First-principles data

Within HSE06, GaAl2NP2 (space group #156) (under biaxial strain of -0.5% in the (0001) plane) is found to have a volume of 16.7 Å³ per atom.
L12 TaCo3 (space group #221) (under biaxial strain of +2.4% in the (111) plane) was studied in r2SCAN, where its volume equals 12.1 Å³ per atom. Experimentally, unstrained TaCo3 (Pm-3m) has a volume of 12.36 Å³/atom (diffraction).
Within MS-PBEl, CsRbK2I4 (space group #10) is found to have a volume of 54.4 Å³ per atom.
MgZrZn (space group P4/nmm) (+2.4% biaxial strain in the (001) plane) was studied in LDA, where its volume equals 18.9 Å³ per atom.
Within PBEsol, Pt3Se2S6 (space group P1) is found to have a volume of 17.9 Å³ per atom.
Within PBEsol, In3GaP4 (space group #25) is found to have a volume of 24.0 Å³ per atom.
Within LDA, Na2Pt (space group Fm-3m) is found to have a volume of 23.8 Å³ per atom.
Within r2SCAN, Mg4S2SeTe (space group #6) is found to have a volume of 26.0 Å³ per atom.
Within HISS, Sc3N2 (space group #166) is found to have a volume of 14.1 Å³ per atom.
Within AM05, Sc2AgSn (space group #225) is found to have a volume of 20.6 Å³ per atom.
Within PBEsol, PbWF6 (space group #148) (remark: doubtful) is found to have a volume of 17.8 Å³ per atom.
MgCd3S4 (space group #25) was studied in LDA, where its volume equals 23.9 Å³ per atom.
Ca2MgAsSb (space group #36) (pressure: 2 GPa) was studied in PET-OMAD-S (machine-learned potential), where its volume equals 25.9 Å³ per atom.
Within r2SCAN, Li2AcAlTe3S (space group #8) is found to have a volume of 28.1 Å³ per atom.
Within rev-vdW-DF2, MgZnAl (space group I4mm) is found to have a volume of 17.4 Å³ per atom.
Within PBEsol, Ag6InSn (space group #225) is found to have a volume of 17.9 Å³ per atom.